First-principles data

When GaAlWO6 in P-31c is calculated with BEEF-vdW, the electron effective mass m* is 1.01 m_0. When Hg2Zn2S3Se in R3m is calculated with Stillinger-Weber (force field), the lowest optical-branch frequency at the BZ center (negative for an imaginary mode) is 43.72 1/cm. We ran r2SCAN+rVV10+SOC on MgPbF6 in Fm-3m and found that its electron effective mass m* is 0.65 m_0. We ran PBEsol+DMFT on Ni2CuAl in I4/mmm and found that its largest lasting magnetic moment of any d shell in the paramagnetic regime is 0.032 Bohr magnetons, its largest unscreened (instantaneous) d-shell local moment is 0.957 Bohr magnetons and its quasiparticle mass enhancement is 1.223. When Ra2SrHf2O7 in I4/mmm (at the lattice parameters of Ba2SrHf2O7) is calculated with HSE06 (remark: without LO-TO splitting), the highest-frequency Γ mode without LO–TO splitting is 795 1/cm. When Cd2Zn4SeS5 in P1 (+2% uniaxial strain along [001]) is calculated with PBEsol+D3, the computed minimum vertical band gap is 1.703 eV. When HfScAu8Zn2 in P-1 is calculated with optB88-vdW, the D(E) averaged from about 0.4 eV below to about 0.4 eV above EF is 0.347 states/eV per atom. We ran r2SCAN on MgScSi2 in P4/mmm (at the lattice parameters of MgScGe2) and found that its c-axis resistivity–mean free path product is 12.67 10⁻¹⁶ Ω m². We ran PBEsol on Ba6MgZnS8 in R32 and found that its θD from the mean sound velocity is 257.3 K. We ran PBEsol on Ca2Co3Ag in R-3m (remark: without LO-TO splitting) and found that its highest-frequency Γ mode without LO–TO splitting is 238 1/cm. We ran HSE06 on YN2 in C2/c and found that its volume per atom is 12.4 Å³/atom. We ran r2SCAN+D3(BJ) on NaLaTe2 in R-3m and found that its electron effective mass m* is 0.49 m_0. When RbKBr2 in Fm-3m is calculated with HSE06, the computed electronic band gap is 5.08 eV. When AcScSeO6 in P312 is calculated with PBEsol, the incompressibility is 133 GPa. We ran HSE06 on CsKWO2F4 in Cm and found that its computed electronic band gap is 4.60 eV. We ran PBEsol on In2PbICl5 in P1 and found that its static dielectric constant is 15.4. We ran r2SCAN on alpha-Si3N4 in P31c (biaxially strained by +4.5% in the (11-20) plane) and found that its lattice constant a is 7.967 Å, its unit-cell parameter c is 5.872 Å, its D_calc is 2.996 g/cc, its average nearest-neighbour interatomic distance is 1.752 Å, its minimum first-shell coordination distance d_min of N is 1.738 Å and its longest N–neighbour distance in the first coordination sphere is 1.804 Å. When unstrained Si3N4 (α, P31c) is measured, a = 7.759, c = 5.613 Å and the density is 3.18 g/cm³ (x-ray diffraction). When AuSb in P2_1/m is calculated with PBEsol, the D(E) averaged from about 0.2 eV below to about 0.2 eV above EF is 0.418 states/eV per atom, the ⟨vF⟩ is 10.53 10⁵ m/s, the modulus of rigidity (Hill average) is 24.91 GPa, the aggregate Young's modulus Y (VRH) is 69.21 GPa, the polycrystalline Poisson's ratio ν (Hill average) is 0.389 and the polycrystalline longitudinal elastic wave velocity vl is 3.365 km s⁻¹. We ran PET-MAD-S 1.6 (machine-learned potential) on InP in Cmc21 and found that its volume per atom is 25.7 Å³/atom. Experimentally, InP (F-43m) has a volume of 25.41 Å³/atom (diffraction). We ran HSEsol on Lu2RuP in Amm2 and found that its volume per atom is 19.1 Å³/atom. We ran r2SCAN on BaMgBiF in P4/nmm (biaxially strained by -2% in the (001) plane) (remark: without LO-TO splitting) and found that its highest-frequency Γ mode without LO–TO splitting is 279 1/cm. When BaAl2C2 in P-3m1 is calculated with PBEsol, the volume per atom is 15.1 Å³/atom. We ran MACE-MPA-0 (machine-learned potential) on Sc2AuAl3 in Pmm2 and found that its E_form is -0.59 eV atom⁻¹. We ran WC on Si3C in R3m (at p = 10 GPa) and found that its D(E) averaged from about 0.2 eV below to about 0.2 eV above EF is 0.218 states/eV per atom and its ⟨vF⟩ is 8.529 10⁵ m/s. When NiAlSb in F-43m is calculated with PBEsol, the D(E) averaged from about 0.2 eV below to about 0.2 eV above EF is 0.286 states/eV per atom, the ⟨vF⟩ is 6.929 10⁵ m/s, the modulus of rigidity (Hill average) is 48.06 GPa, the aggregate Young's modulus Y (VRH) is 126.4 GPa, the C11 is 174.8 GPa and the C12 is 83.21 GPa. We ran r2SCAN on Sr2CuO3 in Immm (biaxially strained by +2% in the (010) plane) and found that its lattice constant a is 3.580 Å, its b-axis length is 3.880 Å, its unit-cell parameter c is 12.84 Å, its D_calc is 5.340 g/cc, its average nearest-neighbour interatomic distance is 2.160 Å and its minimum first-shell coordination distance d_min of Cu is 1.940 Å. As measured, Sr2CuO3 (orthorhombic chain cuprate, Immm) has a = 12.72, b = 3.904, c = 3.496 Å (powder X-ray diffraction, on the paper's own axes). We ran PBEsol on CaPtPb2O6 in Cmmm (remark: without LO-TO splitting) and found that its highest-frequency Γ mode without LO–TO splitting is 598 1/cm. When ZrCu2 in Cmcm is calculated with HSE06, the volume per atom is 15.9 Å³/atom. When Pb2SSe in C2/m (-3% biaxial strain in the (001) plane) is calculated with PET-OMAD-S (machine-learned potential), the lowest optical-branch frequency at the BZ center (negative for an imaginary mode) is 41.95 1/cm. We ran HSEsol on ScZrAg4Ga2 in P-6m2 and found that its computed electronic band gap is 0.00 eV. We ran PBEsol+D3(BJ) on Na4H2O2BrCl in Pm and found that its E_form is -1.62 eV atom⁻¹. We ran HSE06 on GaAl2As3 in Imm2 (at p = 4 GPa) and found that its computed minimum vertical band gap is 2.407 eV.